GGA-PBE predicts that CRe2SiY (Cmcm, no. 63) (-2% biaxial strain in the (001) plane) has an a-axis lattice constant of 3.868 angstrom, a b-axis lattice constant of 10.68 angstrom, a unit-cell edge length c of 7.418 angstrom, a calculated density of 10.87 g/cm3, a mean NN distance of 2.194 angstrom and a distance from rhenium to the closest atom in its first coordination shell of 1.925 angstrom.

GGA-PBEsol predicts that L12 Au3Ni has a minimum optical phonon frequency ω_min at the Γ point (imaginary modes negative) of 91.39 cm-1.

GGA-PBE predicts that ordered Mg0.75Zn0.25O (Imm2, no. 44) (+1% uniaxial strain along [100]) has an electron band mass of 0.31 m0.

rev-vdW-DF2 gives monoclinic MnS4Sb2 (-1.5% biaxial strain in the (001) plane) a theoretical electronic band gap of 0.29 eV. Experiment gives unstrained MnS4Sb2 (phase not stated) a band gap of 1.0 eV (600 to 750 K, thermal gap, electrical conductivity).

GFN1-xTB (tight binding) predicts that AlB3N4 (P3m1) (-1% biaxial strain in the (11-20) plane) has an energy relative to the unstrained structure of 3.003 meV atom⁻¹ and an average in-plane stress (tensile positive) of -6.755 GPa.

CHGNet 0.3.0 (machine-learned potential) predicts that AgAl4Ni3 (Cmmm, no. 65) (-0.75% biaxial strain in the (001) plane) has an energy relative to the unstrained structure of 0.576 meV atom⁻¹ and an average in-plane stress (tensile positive) of -0.806 GPa.

r²SCAN predicts that CHf2N2Nb (I4mm, no. 107) has a density of electronic states g(E) within roughly 0.2 eV on either side of the Fermi level of 0.284 states/eV per atom.

PBE+D4 predicts that a 2D form of GaTe (gallium telluride) (+1.5% biaxial strain in its plane) has a theoretical lowest direct band-gap energy E_dir of 1.648 eV.

LDA gives BaO7SnTi2 (Imma, no. 74) a harmonic mean of the directional hole effective masses of 0.649 m0.

GGA-PBEsol predicts that CaGdCuO4 (I4mm) has a density of electronic states g(E) within roughly 0.2 eV on either side of the Fermi level of 0.259 states/eV per atom, a degree of spin polarisation around E_F of -0.32 % and a maximum local spin moment of 6.777 μ_B.

r²SCAN gives HfN3Zr2 (C2/m, no. 12) (+2.25% shear strain between [100] and [010]) a density of electronic states g(E) within roughly 0.4 eV on either side of the Fermi level of 0.303 states/eV per atom.

r²SCAN predicts that BiCuOTe (P4/nmm, no. 129) (+1% biaxial strain in the (100) plane) has a unit-cell edge length c of 9.737 angstrom, a calculated density of 8.717 g/cm3, a mean NN distance of 2.501 angstrom, a distance from tellurium to the closest atom in its first coordination shell of 2.653 angstrom, a longest Te bond length in the first coordination shell of 2.658 angstrom and a lattice strain Δd/d_0 of the (100) planes of -0.729 %. Experimentally, unstrained BiCuOTe (P4/nmm) has a = 4.042, c = 9.532 Å (powder XRD).

r²SCAN gives Li2TiWO6 (P4/m) an electron band mass of 0.52 m0.

PBE+D3(BJ) gives AsF5 (arsenic pentafluoride) (I4/m, no. 87) (remark: without LO-TO splitting) a highest optical phonon frequency at Γ of 733 cm-1.

LDA gives Ge2Si2TiV (F222, no. 22) a density of electronic states g(E) within roughly 0.2 eV on either side of the Fermi level of 0.337 states/eV per atom.

GGA-PBEsol gives orthorhombic tridymite (silica) (C222_1, no. 20) (+3% uniaxial strain along [010]) an a-axis lattice constant of 5.003 angstrom, a b-axis lattice constant of 9.143 angstrom, a unit-cell edge length c of 8.245 angstrom, a calculated density of 2.116 g/cm3, a mean NN distance of 1.615 angstrom and a distance from silicon to the closest atom in its first coordination shell of 1.610 angstrom. As measured, SiO2 (C2221) has a = 5.034, b = 8.755, c = 8.212 Å (diffraction, on the paper's own axes). As measured, unstrained SiO2 (α-tridymite, C2221) has a density of 2.26 g/cm³.

HSE06@PBE predicts that AlAs3GaIn (Imm2, no. 44) (-1.5% uniaxial strain along [010]) has a theoretical lowest direct band-gap energy E_dir of 0.926 eV.

WC gives N2ScY (P4/mmm, no. 123) (remark: doubtful) a Voigt–Reuss–Hill shear modulus of 138.5 GPa, a Hill Young's modulus E_H of 331.2 GPa, a c11 of 364.2 GPa, a c12 of 84.50 GPa, a c13 of 88.87 GPa and a c33 of 379.2 GPa.

rev-vdW-DF2 predicts that 3R-MoSSe (R3m, no. 160) (+1% uniaxial strain along [11-20]) (remark: doubtful) has an electron band mass of 0.66 m0.

GGA-PBEsol gives Li2MgMn3O8 (R-3m, no. 166) (+2.4% uniaxial strain along [0001], other dimensions held) a mean NN distance of 1.915 angstrom, a distance from manganese to the closest atom in its first coordination shell of 1.895 angstrom and a longest Mn bond length in the first coordination shell of 1.935 angstrom.

LDA gives Fe4CoMn2Ni (R3m) (on the lattice of Fe4CoPt2Ni) a density of electronic states g(E) within roughly 0.2 eV on either side of the Fermi level of 1.691 states/eV per atom, a degree of spin polarisation around E_F of -1.67 % and a maximum local spin moment of 2.554 μ_B.

PET-MAD-S 1.6 (machine-learned potential) gives GeHf (P-3m1, no. 164) (remark: without LO-TO splitting) a highest optical phonon frequency at Γ of 236 cm-1.

PBE+D3(BJ) predicts that Bi2Pd (I4/mmm) (+1.2% biaxial strain in the (001) plane) has a minimum optical phonon frequency ω_min at the Γ point (imaginary modes negative) of 43.92 cm-1.

GGA-PBEsol gives ordered AlP0.5As0.5 (R3m, no. 160) (at 1.5 GPa) (remark: without LO-TO splitting) a highest optical phonon frequency at Γ of 426 cm-1.

GGA-PBE gives WC (P63mc) a Debye temperature from elastic constants of 323.5 K. In the lab, WC (P-6m2) shows a Debye temperature of 621 K (calorimetric, per gram-atom basis, average or preferred value, low-temperature heat capacity).

GGA-PBEsol predicts that AgLiMnS2 (I-4m2, no. 119) (remark: not the ground state) has a net magnetic moment μ of 0.92 μB/atom.

GGA-PBEsol gives cubic Laves phase Al2Sc an a-axis lattice constant of 7.527 angstrom, a calculated density of 3.081 g/cm3, a mean NN distance of 2.814 angstrom, a distance from scandium to the closest atom in its first coordination shell of 3.121 angstrom and a longest Sc bond length in the first coordination shell of 3.259 angstrom. In the lab, it shows a = 7.58 Å (powder XRD) and a density of 3.017 g/cm³ (X-ray density).

HSE06@PBE predicts that Cd3ZnS4 (P-43m) (+1% biaxial strain in the (001) plane) has a theoretical electronic band gap of 2.25 eV.

GGA-PBEsol gives SiC (silicon carbide) (P3m1, no. 156) (-3% biaxial strain in the (10-10) plane) a theoretical electronic band gap of 1.35 eV. In the lab, unstrained SiC (phase not stated) shows a band gap of 3.2 eV.

PET-MAD-S 1.6 (machine-learned potential) gives C2MoTa (P4/mmm, no. 123) (+2% uniaxial strain along [110]) an energy relative to the unstrained structure of 6.923 meV atom⁻¹ and a longitudinal stress in uniaxial tension (+) or compression (−) of 10.15 GPa.

PET-OMAD-S (machine-learned potential) predicts that Nb3W3Al2 (R32) has a c44 of 100.5 GPa, a ν_VRH of 0.305, a polycrystalline P-wave velocity of 5.175 km s⁻¹, a S-wave velocity of the polycrystalline material of 2.743 km s⁻¹ and a Debye temperature from elastic constants of 361.9 K.

MACE-MPA-0 (machine-learned potential) gives FeMnNiPt (Pmmm, no. 47) (+1.5% uniaxial strain along [001]) an energy relative to the unstrained structure of 1.059 meV atom⁻¹ and a longitudinal stress in uniaxial tension (+) or compression (−) of 1.697 GPa.